Calculated properties

HfWSi [Pnma]
functional: r2SCAN meta-GGA
bulk modulus: 211 GPa

BiIrO4 [P21/c]
functional: r2SCAN meta-GGA
energy of formation: -1.01 eV per atom

Ni2Rh [I4/mmm]
functional: r2SCAN meta-GGA
largest atomic moment: 0.92 μB
magnetisation: 0.84 T
size of the spin polarisation at Fermi level: 60 %
lead of parallel spins over the best other order: 59 meV per magnetic atom

Li6Si2O7 [P-42_1m]
functional: diffusion Monte Carlo on cohesion (with LDA's fixed nodes, against r²SCAN)
correction by diffusion Monte Carlo to the cohesive energy: 0.03 eV per atom

Cs2MoCl6 [I4/mmm]
functional: r2SCAN meta-GGA
volume: 31.1 Å³ per atom
measured: Cs2MoCl6 (Fm-3m): volume = 29.58 Å³/atom (293 K, diffraction)

ScVO3 [Pnma]
functional: HSE06 hybrid DFT
bulk modulus in HSE06: 206 GPa
shear modulus in HSE06: 78 GPa
Young's modulus in HSE06: 207 GPa

ScGaO3 [Pm-3m]
functional: r2SCAN meta-GGA
electronic permittivity by r2SCAN: 6.30

RbScS2 [R-3m], (10-17) surface
functional: r2SCAN meta-GGA
surface energy: 0.42 J/m²

Cu2TcI6 [R-3]
functional: r2SCAN meta-GGA
net moment: 0.00 μB per atom

LuNiC2 [Cm], (010) surface, no spin
functional: r2SCAN meta-GGA
surface energy: 1.99 J/m²

MnAl5 [R-3c], nonmagnetic calculation
functional: r2SCAN meta-GGA
density: 3.73 g/cm³
cohesive energy: 3.57 eV/atom
states at Fermi level: 0.343 per eV per atom

FePd5 (010) [Cmmm]
functional: r2SCAN meta-GGA
work function: 4.80 eV

nevskite (BiSe) [P-3m1]
functional: r²SCAN+rVV10
volume: 30.1 Å³ per atom
measured: BiSe (Fm-3m): volume = 26.87 Å³/atom (diffraction)

TaCu2 [P6/mmm]
functional: the RPA on formation and cohesion (on r²SCAN's orbitals)
cohesive energy by the RPA: 4.82 eV per atom
formation energy by the RPA: 0.04 eV per atom

ThAsN [P21/m]
functional: r2SCAN meta-GGA
energy of formation: -1.51 eV per atom

BaSi6ON8 [Imm2]
functional: r2SCAN meta-GGA
theoretical band gap: 4.79 eV

BaMn2As2 [I4/mmm]
functional: r2SCAN meta-GGA
energy of formation: -0.99 eV per atom

Pd3Bi2S2 [I2_13]
functional: r2SCAN meta-GGA
theoretical band gap: 0.00 eV

KCl5 (120) [P-1]
functional: r²SCAN+rVV10
surface energy: 0.18 J/m²

MgZr3Fe8 [R3m]
functional: r2SCAN meta-GGA
volume: 14.6 Å³ per atom

Ti3GaC2 MAX phase
functional: r2SCAN meta-GGA
density: 5.26 g/cm³
energy above competing phases: -9 meV/atom
cohesive energy: 6.27 eV/atom
states at Fermi level: 0.28 per eV per atom

alpha-As2Te3
functional: r²SCAN+D4
bulk modulus: 24 GPa
measured: bulk modulus = 24 GPa (powder, high-pressure X-ray diffraction)

MgZn2-type ZrFe2 (11-22)
functional: r2SCAN meta-GGA
surface energy: 2.38 J/m²

YFe2Si2 (116) [I4/mmm], nonmagnetic calculation
functional: DFT (PBEsol)
surface energy: 2.16 J/m²